Simulation summary

1. TaRuIrCo (Pmmm): PET-OMat-S (machine-learned potential) (remark: without LO-TO splitting) ω_max(Γ) 204 1/cm
2. Pb2CGe (P-4m2): PET-OMAD-S (machine-learned potential) (remark: without LO-TO splitting) ω_max(Γ) 444 1/cm
3. ordered Sn0.125Si0.875 (P-43m), +1.5% strain applied along the [110] axis: DFT-r2SCAN (remark: without LO-TO splitting) ω_max(Γ) 486 1/cm
4. NbV3O8 (C222): SevenNet-l3i5 (machine-learned potential) (remark: without LO-TO splitting) ω_max(Γ) 729 1/cm
5. NaCuSe (P4/nmm), -1% strain applied along the [110] axis: DFT (LDA) (remark: without LO-TO splitting) ω_max(Γ) 211 1/cm
6. CoAuSn8 (C222): SevenNet-0 (machine-learned potential) (remark: without LO-TO splitting) ω_max(Γ) 161 1/cm
7. 2H-Ge: DFT (LDA) (remark: without LO-TO splitting) ω_max(Γ) 297 1/cm; vs lab value: highest zone-centre phonon 299 cm⁻¹ (4-layer polytype, powder, Raman)
8. SbAs (R3m), +3% [11-20]/[0001] shear strain: DFT (LDA) (remark: without LO-TO splitting) ω_max(Γ) 178 1/cm
9. alpha-NaAlO2, under biaxial strain of +2.4% in the (0001) plane: DFT-PBE (remark: without LO-TO splitting) ω_max(Γ) 620 1/cm
10. ordered In0.5Ga0.5Sb (P3m1), +2% strain applied along the [11-20] axis: DFT-PBEsol (remark: without LO-TO splitting) ω_max(Γ) 203 1/cm
11. Au2Ni3Sn2 (Cm): PET-OMat-S (machine-learned potential) (remark: without LO-TO splitting) ω_max(Γ) 237 1/cm
12. InAlPAs (R3m), under biaxial strain of -2% in the (0001) plane: DFT-PBEsol (remark: without LO-TO splitting) ω_max(Γ) 400 1/cm
13. CsCaH3 (Pm-3m), under biaxial strain of +1% in the (111) plane: r²SCAN+D4 (remark: without LO-TO splitting) ω_max(Γ) 1003 1/cm
14. HgZn3Se2Te2 (Pmm2), under uniaxial strain of +1.5% in the [100] direction, other dimensions fixed: DFT-PBEsol (remark: without LO-TO splitting) ω_max(Γ) 205 1/cm
15. SnP3 (R-3m): DFT-r2SCAN (remark: without LO-TO splitting) ω_max(Γ) 409 1/cm
16. 1T-NbSe2 (P-3m1), under biaxial strain of -2% in the (0001) plane: PBE+D3(BJ) (remark: without LO-TO splitting) ω_max(Γ) 318 1/cm